Li2Ga2Te3Se in Fmm2
functional: r2SCAN+rVV10
calculated band gap: 0.82 eV

Pt$_6$STe$_5$ in Cm, monoclinic
functional: DFT-PBEsol
calculated band gap: 0.00 eV

CdSnO3 in C2/m, (001) surface, 14.1 Å film
functional: HSE06@PBE
calculated band gap: 2.27 eV
experimental value: bulk CdSnO3 (perovskite): band gap 3.0 eV

W in Im-3m, (110) surface, 4.5 Å film
functional: optB88-vdW
calculated band gap: 0.00 eV
experimental value: bulk W (Im-3m): band gap 0 eV (a metal, no gap)

(001)-oriented NaCl-type tin arsenide surface, t$_{film}$ = 17.1 Å
functional: WC
calculated band gap: 0.00 eV

zirconium(IV) sulfide (ZrS$_2$) in Pca2$_1$, orthorhombic
functional: HSE03
calculated band gap: 1.48 eV
experimental value: ZrS2 (1T, P-3m1): band gap 1.68 eV

indium monosulfide (InS) in P6$_3$/mmc, hexagonal
functional: PBE+D3(BJ)
calculated band gap: 0.76 eV
experimental value: InS (orthorhombic, Pnnm): band gap 2.11 eV (single crystal, 10 K, optical absorption)

1T-HfS2 in P-3m1, sheet, 4 layers
functional: PBE0@PBE
calculated band gap: 2.77 eV
experimental value: HfS2 (P-3m1): band gap 1.96 eV (n-type)